Simulation summary

α-PbO2-type GeO₂ (No. 60) was studied in r2SCANh, where its calculated lowest direct bandgap equals 3.94 eV, its calculated electronic band gap Eg with SOC included equals 3.94 eV, its D_calc equals 6.42 g/cm^3 and its decomposition energy ΔEd (compound minus competing phases) equals 37 meV/atom. As measured, GeO2 (rutile, P42/mnm) has a band gap of 4.6 eV (single crystal, spectroscopic ellipsometry), a band gap of 4.68 eV (10 K, optical absorption) and a density of 6.2777 g/cm³ (298 K, X-ray density). Within HSE06, GaAs₃O₆ (No. 190) is found to have a calculated lowest direct bandgap of 4.63 eV, a D_calc of 3.15 g/cm^3 and a decomposition energy ΔEd (compound minus competing phases) of 50 meV/atom.